Calculated properties

At the PET-OMat-S (machine-learned potential) level, AgAu3Sn4 [P2/m] shows a V/N of 24.0 Å3/atom.
At the revPBE level, CuNiSi4 [P4/mmm] (at p = 6 GPa) shows a V/N of 14.0 Å3/atom.
Experimentally, unstrained BaTe (Fm-3m) has a volume of 42.62 Å³/atom (diffraction). According to r2SCAN meta-GGA, rock-salt BaTe [Fm-3m] (-1.2% uniaxial strain along [001]) has a V/N of 44.1 Å3/atom.
In experiments on unstrained PbZrO3 (Amm2), the volume is 14.36 Å³/atom (diffraction). According to RPBE, lead(II) zirconate (PbZrO3) [Amm2] (+1.5% biaxial strain parallel to (100)) has a V/N of 15.7 Å3/atom.
According to DFT (PBEsol), AlIn5P6 [P-4m2] has a V/N of 24.5 Å3/atom.
At the PET-MAD-S 1.6 (machine-learned potential) level, Sc2InAlN4 [R3m] shows a V/N of 10.8 Å3/atom.
According to DFT (PBE), HfN4Nb2V [P2/m] (+1.6% biaxial strain parallel to (100)) has a V/N of 10.7 Å3/atom.
According to DFT (PBEsol), FeMnPdPt [Cmmm] (-2% biaxial strain parallel to (001)) has a V/N of 13.4 Å3/atom.